First-principles data

Q: What does EV93 give for SrIn₂S₄ (strontium indium sulfide) in I422?
A: The conduction-band effective mass is 0.35 m_e.

Q: What does r2SCAN give for Y5SbP4 in Immm?
A: The a-axis length is 4.070 Å, the lattice parameter b is 5.818 Å, the unit cell dimension c is 20.52 Å, the mass per unit volume is 4.716 g/cm3, the average distance from each atom to its closest neighbor is 2.843 Å and the min. P–1NN distance is 2.803 Å.

Q: What does SevenNet-l3i5+D3(BJ) (machine-learned potential) give for CuAu-ordered copper indium sulfide ((110) biaxial strain, ε = -1.5%) (remark: without LO-TO splitting)?
A: The highest-frequency Γ mode without LO–TO splitting is 309 1/cm.
In the lab, unstrained CuInS2 (I-42d) shows a highest zone-centre phonon of 328 cm⁻¹ (infrared spectroscopy).

Task: estimate the r²SCAN+SOC result for ordered Ti₀.₅Zr₀.₅TaSi in I4mm.
Answer: formation enthalpy -0.6 eV per atom